Computed values

When Sr$_{2}$PtH$_{6}$ (space group Cmce, no. 64) is calculated with optB88-vdW, the calculated VBM–CBM gap is 1.40 eV.

When Ba$_{2}$SrCaSeS$_{3}$ (space group Pm, no. 6) is calculated with r²SCAN, the formation energy from the elements is -2.40 eV atom⁻¹.

We ran r²SCAN on BeHg6Te7 (space group R3) and found that its cell length a is 12.01 Å and its unit-cell edge length c is 11.16 Å.

We ran rev-vdW-DF2 on a neutral indium-on-hafnium antisite in Hf$_{2}$Zr$_{2}$Co$_{2}$In$_{5}$ (space group P2/m, no. 10) (33 atoms/cell) and found that its N(E) within ~0.4 eV of E$_{F}$ is 0.548 states/eV per atom.

When Rh$_{4}$As$_{4}$TeSe$_{3}$ (space group R3, no. 146) is calculated with GGA-PBEsol, the longitudinal sound velocity v$_{l}$ (polycrystalline) is 5.599 km s⁻¹, the isotropic aggregate V$_{S}$ is 3.207 km s⁻¹ and the Debye temperature Θ$_{D}$ from the average sound velocity is 405.9 K.

When the (100) surface of Cu2CdGeS4 (space group I-42m) (10.9 Å film) is calculated with GGA-PBEsol, the surface energy σ is 0.84 J m⁻².

When a bismuth atom occupying an arsenic lattice site in aluminum arsenide (x_Bi = 6.25%) is calculated with GGA-PBEsol, the calculated largest spacing between adjacent energy levels near the Fermi level is 1.042 eV and the calculated E$_{LUMO}$ − E$_{HOMO}$ is 1.042 eV. When undoped AlAs (F-43m) is measured, the band gap is 2.17 eV (indirect, approximate).

We ran r²SCAN on the (110) surface of VSnS$_{4}$ (space group Imma, no. 74) (7.4-Å-thick slab) and found that its mean nearest-neighbor separation is 2.340 Å, its film thickness t from the outermost nuclear positions is 5.463 Å and its minimum atomic pair distance r$_{min}$ is 2.211 Å.

We ran DFT-LDA on CsRbNaYCl6 (space group F-43m) and found that its conduction-band effective mass is 1.12 mₑ.

We ran HISS on Hf3SiO8 (space group P-43m) and found that its calculated largest spacing between adjacent energy levels near the Fermi level is 6.912 eV and its calculated E$_{LUMO}$ − E$_{HOMO}$ is 6.912 eV.

When YIrGe (space group Pnma, no. 62) is calculated with r²SCAN, the cell length a is 6.874 Å, the b-axis length is 4.288 Å and the unit-cell edge length c is 7.600 Å. When it is measured, a = 6.843, b = 4.271, c = 7.619 Å (on the paper's own axes).

We ran GGA-PBEsol on the (101) surface of Ta$_{4}$NbMo$_{5}$ (space group P4/mmm, no. 123) (9.4-Å-thick slab) and found that its surface energy σ is 3.51 J m⁻².

We ran EAM (force field) on the (110) surface of Ag$_{9}$Cu (space group P4/m, no. 83) (4.5-Å-thick slab) and found that its surface energy σ is 1.09 J m⁻².

We ran DFT-LDA on the (100) surface of Sc$_{2}$Cr$_{2}$CSi$_{2}$ (space group C2/m, no. 12) (12.7-Å-thick slab) and found that its N(E) within ~0.2 eV of E$_{F}$ is 0.604 states/eV per atom, its degree of spin polarisation around E$_{F}$ is 12.78 % and its highest spin magnetic moment among all atomic sites is 2.804 μB.

We ran rVV10 on a nanosheet of NpOI (space group P4/nmm, no. 129) (2-layer stack) (remark: doubtful) and found that its workfunction is 3.96 eV.

We ran r²SCAN+SOC on the (0001) surface of TaSn$_{2}$ (space group P6$_{2}$22, no. 180) (4.9-Å-thick slab) and found that its N(E) within ~0.2 eV of E$_{F}$ is 0.740 states/eV per atom.

When ScZr$_{5}$Zn$_{4}$ (space group P4/mmm, no. 123) is calculated with PET-MAD-S 1.6 (machine-learned potential) (remark: doubtful: it relaxed to a cell whose proportions differ from the given one's by over 8%), the lowest zone-centre optic mode frequency (negative when imaginary) is 48.81 cm-1.

When the (100) surface of Ba2GaSe (space group Cmcm) (9.4 Å film) is calculated with GGA-PBEsol, the workfunction is 2.18 eV.

When Pt4Cu5 (space group I4/mmm) is calculated with GGA-PBEsol, the bulk modulus is 221 GPa.

We ran optPBE-vdW on the (10-10) surface of La3Au2Ag3 (space group P-62m) (6.4 Å film) and found that its calculated VBM–CBM gap is 0.00 eV.

We ran r²SCAN+rVV10 on a nanosheet of Sn$_{2}$Te$_{3}$ (space group R-3m, no. 166) (3-layer stack) (remark: doubtful) and found that its N(E) within ~0.2 eV of E$_{F}$ is 0.480 states/eV per atom.

We ran HSE on the (001) surface of padmaite (PdBiSe) (6.4-Å-thick slab) and found that its calculated VBM–CBM gap is 0.69 eV. As measured, bulk PdBiSe (P213) has a band gap of 0 eV (a metal, no gap).

We ran r²SCAN on a neutral In vacancy in Sr2In2Bi2As (space group C2/m) (28-atom cell) and found that its greatest distance moved by any host atom is 0.150 Å.

When the (100) surface of Hg$_{4}$ZnS$_{5}$ (space group I-4m2, no. 119) (6.1-Å-thick slab) is calculated with GGA-PBEsol, the surface energy σ is 0.32 J m⁻².